Compound & Symmetry & System & Method & Remark & Result & expt. \\
\hline
InV$_3$ & Pm$\bar{3}$n, #223 & at 6 GPa & HSEsol+SOC & - & electronic density of states near the Fermi level (within about 0.2 eV) 1.227 states/eV per atom & - \\
Hf3Ru2Cu & P4/mmm & - & r2SCAN & doubtful & basal-plane ρ$_e$-ph at 300 K 25.43 uOhm cm; EPC constant λ 0.684 & - \\
ordered Sn$_{0.5}$Ge$_{0.25}$Si$_{0.25}$ & Pmm2, #25 & at 1 GPa & PBEsol & - & average volume per atom 27.2 Å³/atom & - \\
Hf2TiS4Se2 & Cm & - & SevenNet-0+D3(BJ) (machine-learned potential) & - & average volume per atom 21.1 Å³/atom & - \\
Al$_2$InScN$_4$ & P$\bar{4}$m2, #115 & -1.2% biaxial strain parallel to (100) & r2SCAN & - & average volume per atom 12.4 Å³/atom & - \\
InCd$_2$LiTe$_4$ & I$\bar{4}$2m, #121 & - & HSE06 & - & lattice parameter along the a axis 6.523 Å; lattice constant c 12.88 Å; calculated density 5.194 g cm⁻³; average nearest-neighbour interatomic distance 2.789 Å; average distance between Te and its 4 nearest neighbours 2.813 Å & - \\
InCdSbS & Cm, #8 & - & PBEsol & - & average volume per atom 29.8 Å³/atom & - \\
alpha-quartz SiO$_2$ & - & +1% biaxial strain parallel to (0001) & PET-OMAD-S (machine-learned potential) & - & E$_{strain}$ 0.673 meV/atom; mean biaxial stress (tension positive) 0.817 GPa & - \\
Y2O2Te & I4/mmm & on the lattice of La2O2Te & r2SCAN & - & average nearest-neighbour interatomic distance 2.585 Å; mean distance d$_{avg}$ of the 4 nearest atoms from the Y site 2.309 Å & - \\
NbYN$_2$ & P6$_3$/mmc, #194 & +3% biaxial strain parallel to (0001) & PET-OMAD-S (machine-learned potential) & - & E$_{strain}$ 31.39 meV/atom; mean biaxial stress (tension positive) 13.43 GPa & - \\
Cd2MnI2Cl4 & C2/m & - & LDA & - & m$_e$* 0.42 mₑ & - \\
HgNaSbO$_4$ & I$\bar{4}$, #82 & - & r2SCAN & - & m$_e$* 0.40 mₑ & - \\
Mg$_2$Au$_2$Sr$_3$P$_4$ & P$\bar{3}$m1, #164 & - & PBEsol & - & heat of formation -0.97 eV per atom & - \\
Nb$_3$C & Cmcm, #63 & - & HSE12s & - & average volume per atom 14.2 Å³/atom & - \\
La2NiZn & Fm-3m & - & PBEsol & - & electronic density of states near the Fermi level (within about 0.2 eV) 0.928 states/eV per atom; mean magnitude of the group velocity on the Fermi surface 3.822 10⁵ m/s; Voigt–Reuss–Hill shear modulus 15.53 GPa; VRH-averaged elastic modulus E 42.96 GPa; elastic stiffness c11 84.64 GPa; elastic stiffness c12 49.71 GPa & - \\
NaK$_3$C$_4$N$_4$ & Pm, #6 & - & r2SCAN & - & average volume per atom 35.7 Å³/atom & - \\
ordered Mg$_{0.2}$Cd$_{0.8}$Te & R3m, #160 & [1$\bar{1}$00] axis strained uniaxially by +0.75% & HSE06 & - & average volume per atom 35.1 Å³/atom & - \\
TiW$_2$SiC$_4$ & P3m1, #156 & -1% biaxial strain parallel to (0001) & r2SCAN & without LO-TO splitting & highest phonon wavenumber at q = 0 (without LO–TO splitting) 757 cm⁻¹ & - \\
SiN$_3$Cl & P2$_1$/m, #11 & - & r2SCAN & - & polycrystalline transverse sound velocity 1.636 km s⁻¹; Debye temperature from elastic constants 201.4 K & - \\
MoFe3Si2 & P4/mmm & +0.8% uniaxial strain along [001] & HISS & - & electronic density of states near the Fermi level (within about 0.2 eV) 0.252 states/eV per atom & - \\
InAl2AsP2 & P3m1 & - & HSE06 & without LO-TO splitting & highest phonon wavenumber at q = 0 (without LO–TO splitting) 439 cm⁻¹ & - \\
ordered Sn$_{0.6}$Si$_{0.4}$ & R$\bar{3}$m, #166 & - & LDA & - & average volume per atom 27.2 Å³/atom & - \\
SnBaSSe & Pmm2, #25 & - & PBEsol & - & calculated direct gap E$_g$,dir 0.426 eV & - \\
Sn$_2$CuBa & R$\bar{3}$m, #166 & - & r2SCAN & - & in-plane ρλ product 21.88 10⁻¹⁶ Ω m²; product of resistivity and electron mean free path along the c direction 32.40 10⁻¹⁶ Ω m² & - \\
1T-HfSe2 & P-3m1 & +1.5% shear strain between [1-100] and [0001] & LDA & - & E$_{strain}$ 0.261 meV/atom; shear component of the stress tensor 0.244 GPa & - \\
Mg2Si2Bi3Sb & C2 & - & SevenNet-l3i5 (machine-learned potential) & - & bulk modulus B 39 GPa & - \\
Ga$_3$Ir$_4$Ge & P4/mmm, #123 & - & PBEsol & - & calculated density 15.65 g cm⁻³; average nearest-neighbour interatomic distance 2.619 Å; lattice parameter along the a axis 3.066 Å; lattice constant c 11.86 Å; mean first-shell distance at the Ir site 2.736 Å & - \\
InTl$_2$Au$_3$O$_6$ & C2/m, #12 & - & PBEsol & - & heat of formation -0.62 eV per atom & - \\
VTi$_4$ZrN$_6$ & P3m1, #156 & - & PBEsol & - & bulk modulus B 298 GPa & - \\
Sn$_2$Hg$_2$Sr & I4/mmm, #139 & - & HSE06 & without LO-TO splitting & highest phonon wavenumber at q = 0 (without LO–TO splitting) 140 cm⁻¹ & - \\
MoPt2-type Ni$_2$V & - & +0.8% biaxial strain parallel to (010) & r2SCAN & - & lattice parameter along the a axis 2.523 Å; unit-cell edge length b 3.492 Å; lattice constant c 7.597 Å; calculated density 8.352 g cm⁻³; average nearest-neighbour interatomic distance 2.495 Å; shortest Ni nearest-neighbour distance 2.491 Å & Ni2V (Immm): a = 2.559, b = 3.549, c = 7.641 Å (diffraction, on the paper's own axes) \\
Y$_2$C & P6$_3$/mmc, #194 & - & LDA & doubtful: it includes the strain energy of another functional's geometry & total energy with respect to the R$\bar{3}$m structure 33.12 meV/atom & - \\